Calculations on anatase TiO2 (under biaxial strain of -3% in the (110) plane, other dimensions fixed) with PET-OMat-S (machine-learned potential) (remark: without LO-TO splitting) yield a maximum zone-center phonon frequency (no LO-TO splitting) of 672 cm-1. Experimentally, unstrained TiO2 (anatase, I41/amd) has a highest zone-centre phonon of 639 cm⁻¹ (powder, Raman).